| Formula | Space group | Case | experiment | Method | Remark | Result |
|---|---|---|---|---|---|---|
| WNi | P4/mmm | (110) surface, 5.6 Å film | - | r2SCAN meta-GGA | - | surface energy 3.14 J/m² |
| 3C-SiC | F-43m | - | smallest direct gap = 6.0 eV (3C, 298 K) | PBE+D3(BJ) | - | calculated smallest direct gap 4.740 eV |
| Al2InGaP4 | Pm | - | - | GFN1-xTB (tight binding) | - | volume 22.7 Å³ per atom |
| alpha-Fe | - | Co(Fe) defect, 1 in 32 | - | r2SCAN meta-GGA | - | density of states within about 0.4 eV of the Fermi level 0.671 states/eV per atom; spin polarisation near the Fermi level -37.53 %; net spin moment of the cell 80.84 μB; largest spin moment on one atom 2.720 μB |
| Al3As2PO12 | C2 | - | - | revPBE+D3(BJ) | - | mean electron mass 0.73 electron masses |
| hexagonal GeC | P6_3/mmc, No. 194 | - | - | HSE06@PBE | - | calculated smallest direct gap 1.102 eV |
| tetragonal ordered CsPbBr2.5Cl0.5 | I4/mmm, No. 139 | - | - | PET-MAD-S 1.6+D3(BJ) (machine-learned potential) | doubtful: the cell and its end members may not have kept one structure | energy of mixing from CsPbBr3 and CsPbCl3 in the Pm-3m structure 0.866 meV/atom |
| CsI | - | (001)-oriented film, about 12 Å thick, with Ag for the outermost Cs | - | HSE06@PBE | - | ionization potential 7.12 eV |
| orthorhombic Cu3AsS4 | Pmn2_1, No. 31 | - | band gap = 1.24 eV | r2SCAN+rVV10 | - | calculated widest gap near the Fermi level 1.124 eV; calculated gap between filled and empty levels 0.038 eV |
| orthorhombic ordered InP0.5As0.5 | Pmm2, No. 25 | neutral V(As) defect (site 3 of 3), 24-atom cell, from the pure elements | - | SevenNet-l3i5 (machine-learned potential) | - | defect formation energy 2.23 eV |
| monoclinic ordered Sn0.5Ge0.5O2 | P2_1/c, No. 14 | - | - | DFT (PBEsol) | - | energy of formation -1.60 eV per atom |
| monoclinic AlNO4 | P2_1, No. 4 | (100) slab, 11.6 Å film | - | DFT-LDA | - | ionization potential 7.08 eV |
| rhombohedral MgTiNi2Bi2 | R3m, No. 160 | (11-20) slab, 8.6 Å film | - | DFT (PBE) | - | ionization potential 3.82 eV |
| rhombohedral BaAl2B2O7 | R32, No. 155 | - | a = 5.001, c = 24.378 Å | DFT (PBE) | - | lattice constant a 5.043 Å; lattice constant c 24.89 Å; density 2.952 g/cm³; mean distance to the nearest neighbour 1.573 Å; mean distance from Al to its 4 nearest neighbours 1.763 Å |
| rhombohedral LuInAl2O6 | R3, No. 146 | - | - | DFT (PBEsol) | - | bulk modulus 171 GPa |
| Sc2AlN3 | - | (10-10)-oriented film, about 8 Å thick ({211} on the underlying cubic axes), with Ga for the outermost Sc | - | DFT (PBEsol) | - | electron affinity 5.13 eV |
| Pt3Cd | Pm-3m | neutral C interstitial, 32-atom cell, Pt-rich | - | PET-OMat-S (machine-learned potential) | - | defect formation energy 0.58 eV |
| orthorhombic IrCo2NiAl4 | Pmmm, No. 47 | - | - | MACE-MPA-0 (machine-learned potential) | - | shear modulus (Hill average) 97.07 GPa; Young's modulus (Hill average) 250.4 GPa; Poisson's ratio (Hill average) 0.290 |
| molybdite (MoO3) | - | - | MoO3 (orthorhombic alpha-MoO3, Pnma): smallest direct gap = 3.2 eV (nanostructure, diffuse reflectance spectroscopy) | vdW-DF2 | - | calculated smallest direct gap 2.565 eV |
| orthorhombic ordered PbZr0.5Ti0.5O3 | Imm2, No. 44 | - | - | DFT-LDA | - | hole mass (harmonic mean over directions) 0.476 m_e; energy of mixing from PbZrO3 and PbTiO3 in the Amm2 structure 3.825 meV/atom |
| monoclinic ordered Ga0.25Al0.75N | Pm, No. 6 | neutral O(i) defect, 32-atom cell | Ga0.25Al0.75N (alloy, wurtzite, P63mc): band gap = 5.25 eV (film, 300 K, deep-UV photoluminescence) | DFT (PBE) | - | calculated widest gap near the Fermi level 3.342 eV; calculated gap between filled and empty levels 3.342 eV |
| cubic ordered LiBa0.5Ca0.5H3 | Fm-3m, No. 225 | - | - | DFT (PBEsol) | - | hole mass (harmonic mean over directions) 0.288 m_e; shear modulus (Hill average) 48.76 GPa; Young's modulus (Hill average) 107.8 GPa; highest zone-centre vibration of the computed cell 1185 cm⁻¹; Poisson's ratio (Hill average) 0.106; longitudinal speed of sound in a polycrystal 6.044 km/s |
| monoclinic ZrSnSSe3 | Cm, No. 8 | two-dimensional structure, 2 layers | - | HSE06@PBE | - | calculated band gap 1.42 eV |
| Na2CdCl4 | Pbam | (010) surface, 5.9 Å film | - | DFT (PBEsol) | - | electron affinity 3.00 eV |